Calculated properties

## NaZn4Sb3 in R-3m, No. 166
DFT-r2SCAN results
volume: 24.6 Å³ per atom
observed: NaZn4Sb3 (P63/mmc): volume 24.94 Å³/atom (295 K, diffraction)

## FeCrBr4 in P2_12_12, No. 18
r²SCAN+U+rVV10 results
largest atomic moment: 3.60 μB
magnetisation: 0.00 T
lead of parallel spins over the best other order: -23.7 meV per magnetic atom